Computed values

[DFT (r2SCAN)] MgPt2Si (space group P6_3/mmc), (21-30)-oriented surface: surface energy = 1.44 J/m2
[DFT (r2SCAN)] samarium (Sm) (space group Fm-3m): volume = 33.9 Å³/atom [experiment: Sm (P63/mmc): volume = 33.79 Å³/atom (diffraction)]
[DFT (r2SCAN)] Pt5SiTi (space group Cmcm): bulk modulus = 240 GPa
[r²SCAN+rVV10] CsLiPt8Cd2In13 (space group P4/nmm): formation energy = -0.53 eV/atom
[r²SCAN+U+rVV10] F20MgMo3 (space group P-1): bulk modulus = 18 GPa
[DFT (r2SCAN)] Cd5Ge2N10Sn3 (space group Pna2_1): bulk modulus = 142 GPa
[r²SCAN+rVV10, against HSE06's band edges] Br2Se2Sr3 (space group R-3m), Rb at the Sr position: defect's acceptor level, above the valence-band top = 0.72 eV, defect's deepest level, from the nearer band edge = 0.72 eV, peak energy of the acceptor's emission = 2.58 eV, defect's classical barrier to capture = 3.09 eV
[hybrid DFT (HSE06)] Al3O6V (space group R-3): calculated least direct gap = 2.43 eV